SevenNet-0+D3(BJ) (machine-learned potential) run on monoclinic Mg2Mn2S3Se in Cm, no. 8, uniaxial strain ∥ [001]: +3% finished: V/N = 23 Å^3/atom
DFT-LDA run on Zr5Ni4Al in P4/m, +1.6% uniaxial strain along [110] finished: density of states within about 0.2 eV of the Fermi energy = 0.707 states/eV per atom
TASK run on fcc argon in Fm-3m, no. 225, pressure: 4 GPa finished: calculated band gap E_g = 13.5 eV [experiment: Ar (Fm-3m) at ambient pressure: band gap = 14.2 eV (exciton series limit in absorption and reflection)]
r2SCAN meta-GGA run on tetragonal Hg5S2Te3 in I-4m2, no. 119, [001], [110] shear strain component = +3.38% finished: E_strain = 1.376 meV atom⁻¹, stress in shear = 0.446 GPa
HSE06 hybrid DFT run on monoclinic Ag2GeS3 in Cc, no. 9, ε_biax = -1.5% in the (001) plane finished: calculated band gap E_g = 1.3 eV [experiment: Ag2GeS3 (Cmc21): optical gap = 2.04 eV (extrapolated as for an indirect gap, at an unstated temperature, by diffuse reflectance, on a polycrystalline sample)]
GGA-PBEsol run on rhombohedral CaZnSSe in R3m, no. 160 finished: D_calc = 3.423 g/cm^3, mean nearest-neighbour (NN) spacing = 2.444 angstrom, lattice parameter a = 4.162 angstrom, cell parameter along the c axis = 21.00 angstrom, Ca-site bond length averaged over the 4 nearest neighbours = 2.683 angstrom
GGA-PBEsol run on BaNbAs2 in R-3m finished: bulk modulus K = 79 GPa
GLLB-SC run on monoclinic Pb6STe5 in C2/m, no. 12, ε_biax = -1% in the (010) plane finished: m_e* = 0.16 m₀
PET-OMat-S (machine-learned potential) run on trigonal Li2CdSTe in P3m1, no. 156 finished: V/N = 23 Å^3/atom
DFT-LDA run on VMn2Ge in P4/mmm, on the lattice of VMn2Si finished: magnetic moment = 0.2 μB per atom
GGA-PBEsol run on hexagonal magnesium nitride (Mg3N2) in P6_3/mmc, no. 194 finished: calculated direct band gap = 1.334 eV [experiment: Mg3N2 (Ia-3): band gap = 2.8 eV]
r2SCAN+D3(BJ) run on triclinic ZnAl2SnN4 in P1, no. 1 finished: ΔH_f = -0.8 eV atom⁻¹
GGA-PBEsol run on orthorhombic Pt3Au7 in Amm2, no. 38 finished: V/N = 16 Å^3/atom
r2SCAN+D3(BJ) run on trigonal Ti3S3Se2Te in P3m1, no. 156, lattice fixed to that of Hf3S3Se2Te finished: mean nearest-neighbour (NN) spacing = 2.550 angstrom, mean first-shell distance at the Ti site = 2.522 angstrom
r2SCAN meta-GGA run on PdGe4 in Ccce finished: V/N = 18 Å^3/atom
GGA-PBEsol run on monoclinic calcium selenite (CaSeO3) in P2_1/c, no. 14, ε_biax = -0.75% in the (010) plane finished: calculated band gap E_g = 4.2 eV
r2SCAN meta-GGA run on orthorhombic Nb4Mn3Fe in Pmmm, no. 47, ε_biax = +0.8% in the (010) plane finished: density of states within about 0.2 eV of the Fermi energy = 0.529 states/eV per atom, spin polarization near the Fermi level = 43.52 %, largest atomic spin magnetic moment = 1.674 μ_B
r2SCAN-L run on tetragonal TiFePt2 in I4/mmm, no. 139 finished: V/N = 15 Å^3/atom
r2SCAN+rVV10 run on tetragonal BaPbTa2O6 in P4/mmm, no. 123 finished: density of states within about 0.2 eV of the Fermi energy = 0.334 states/eV per atom
r2SCAN meta-GGA run on monoclinic La4AgAuSi4 in Cm, no. 8 (remark: doubtful: it includes the strain energy of another functional's geometry) finished: ΔH_f = -0.8 eV atom⁻¹
HSE06 hybrid DFT run on tetragonal Co2Pd2Fe3 in I4mm, no. 107 finished: density of states within about 0.2 eV of the Fermi energy = 0.295 states/eV per atom, spin polarization near the Fermi level = -36.35 %, largest atomic spin magnetic moment = 3.376 μ_B
M06-SX run on chalcopyrite silver indium diselenide finished: calculated direct band gap = 1.162 eV [experiment: band gap = 1.24 eV (chalcopyrite)]
GGA-PBEsol run on rhombohedral TaMoSi3C5 in R3m, no. 160 finished: V/N = 12 Å^3/atom
HSE06+D3 run on triclinic C6H11NSe5 in P1, no. 1, pressure: 4 GPa finished: calculated direct band gap = 2.153 eV
B1WC run on rhombohedral GeBi2Te4 in R-3m, no. 166 finished: calculated band gap E_g = 1.2 eV [experiment: band gap = 0.2 eV]
HSE06 hybrid DFT run on PbZnS2 in I-42d finished: calculated direct band gap = 2.298 eV, hole effective mass (harmonic mean over directions) = 0.753 m₀
MS-PBEl run on Mn2RuGa3 in P4/mmm finished: magnetic moment = 0.0 μB per atom
optB88-vdW run on orthorhombic Sc4TiSe3 in Cmmm, no. 65 (remark: not the ground state) finished: calculated band gap E_g = 0.0 eV
GGA-PBEsol run on tetragonal Bi2AsSeCl in I-4m2, no. 119, pressure: 2 GPa finished: calculated band gap E_g = 0.0 eV
PET-MAD-S 1.6 (machine-learned potential) run on orthorhombic Rh5Sn3 in Cmmm, no. 65 finished: V/N = 16 Å^3/atom
SevenNet-l3i5 (machine-learned potential) run on trigonal Co3CuInSn in P3m1, no. 156 finished: lowest Γ-point phonon frequency excluding acoustic modes (imaginary reported as negative) = 94.18 1/cm
PBEsol+DMFT run on Pb2RuBiO6 in Fm-3m finished: calculated band gap E_g = 0.4 eV